DFT results

We ran r2SCAN+rVV10 on Fr2TeAt6 (Fm-3m) and found that its volume is 48.0 Å³ per atom.

We ran r²SCAN on NaCuSb (P63/mmc) and found that its volume is 24.1 Å³ per atom.

We ran r2SCAN+U on tetragonal LuPaF8 (P-42m) and found that its volume is 12.7 Å³ per atom.

We ran r²SCAN on rhombohedral CaMo6S8 (R-3) and found that its volume is 18.6 Å³ per atom.

When HfMoSi (Pnma) is calculated with r²SCAN, the volume is 16.4 Å³ per atom.

We ran r²SCAN on cubic Y4Fe3C3 (Pm-3n) and found that its volume is 18.9 Å³ per atom.

We ran r2SCAN+rVV10 on β-MoCl3 and found that its volume is 22.6 Å³ per atom. In experiments on it, the volume is 22.32 Å³/atom (diffraction).

We ran r²SCAN on chalcopyrite LiInTe2 and found that its volume is 33.4 Å³ per atom.

We ran HSEsol on orthorhombic K2AgI3 (Pnma) and found that its volume is 38.0 Å³ per atom. Experimentally, K2AgI3 (Pnma) has a volume of 38.47 Å³/atom (diffraction).

When GeH2Br2 (C2/c) is calculated with r2SCAN+D4, the volume is 24.0 Å³ per atom.

We ran GGA-PBE on simple hexagonal Ge and found that its volume is 19.4 Å³ per atom. Experiment gives Ge (Fd-3m) a volume of 22.63 Å³/atom (diffraction).

We ran r2SCAN+rVV10 on trigonal In2SbPo2 (P-3m1) and found that its volume is 37.4 Å³ per atom.